HfN2V (P-6m2); r2SCAN (remark: without LO-TO splitting); highest Γ-point phonon frequency: 656 cm-1
ZrTiSi2 (Pmmn); PET-OMAD-S (machine-learned potential); wavenumber of the lowest-lying optical phonon at the Brillouin zone centre (negative if imaginary): -77.72 cm-1
nickel; PBE; cell length a: 3.520 Å; ρ_calc: 8.940 g/cm3; ⟨dNN⟩: 2.489 Å [measured: a = 3.52 Å (cubic, 300 K), density 8.91 g/cm³ (fcc, 298 K)]
CN2Zr3 (P-3m1), uniaxial [1-100] strain of +1.5%; AM05; N(E) within ~0.2 eV of EF: 0.293 states/eV per atom
Be2IP (P3m1); LDA; electron effective mass m*: 0.70 m_0
hafnium(III) nitride (P63/mmc); r2SCAN (remark: doubtful); average electron speed at the Fermi level: 5.103 10⁵ m/s
BaPb7Zn4S12 (Pm); PET-OMat-S (machine-learned potential); Hill shear modulus: 18.24 GPa; Hill-averaged Young's modulus: 45.31 GPa
barium ferroniobate (Amm2), spin-restricted; r2SCAN (remark: doubtful); N(E) within ~0.4 eV of EF: 0.419 states/eV per atom
CsI6RbTe (F-43m); PET-OMat-S (machine-learned potential); volume: 48.3 Å³ per atom
tin(II) selenide, 2D sheet; PET-OMat-S (machine-learned potential) (remark: without LO-TO splitting); highest Γ-point phonon frequency: 194 cm-1
Li2NbO6Ta (Pmm2); SevenNet-l3i5 (machine-learned potential); wavenumber of the lowest-lying optical phonon at the Brillouin zone centre (negative if imaginary): 78.36 cm-1
GaMn3 (Pm-3n); SevenNet-l3i5 (machine-learned potential) (remark: not the ground state); bulk modulus B: 221 GPa
ruthenium monoaluminide (R-3m); LDA; theoretical Eg: 0.00 eV [measured: RuAl (Pm-3m): band gap 0 eV (metallic, no gap)]
ordered Cd0.25Zn0.75O (Cm); LDA (remark: doubtful: it includes the strain energy of another functional's geometry); heat of formation: -1.53 eV per atom
WGe2 (I4/mmm); MACE-MPA-0 (machine-learned potential); volume: 15.5 Å³ per atom
I2NbSe, 2D sheet, ε_biax = +1.2% in plane; PBE; ionisation energy: 5.19 eV
BaHgO2 (R-3m); PBEsol; elastic stiffness constant C33: 140.4 GPa; elastic stiffness constant C44: 5.44 GPa
MnPTe3 (C2/m); SCAN; magnetic moment per atom: 0.00 μB/atom
CrMoN2 (Pmm2); PET-OMat-S (machine-learned potential); wavenumber of the lowest-lying optical phonon at the Brillouin zone centre (negative if imaginary): 160.6 cm-1
MgLi2 (Fd-3m), -1% biaxial strain in the (001) plane; r2SCAN; wavenumber of the lowest-lying optical phonon at the Brillouin zone centre (negative if imaginary): 62.80 cm-1
Mn2OSe (R-3m); r2SCAN (remark: doubtful: it includes the strain energy of another functional's geometry); heat of formation: -1.07 eV per atom
Mg4S2SeTe (Cmmm); PBE; heat of formation: -1.10 eV per atom
Al3GaN6Sc2 (Cm); MACE-MPA-0 (machine-learned potential); volume: 9.8 Å³ per atom
AlGaIn2O6 (R3); LDA; theoretical Eg (direct): 2.141 eV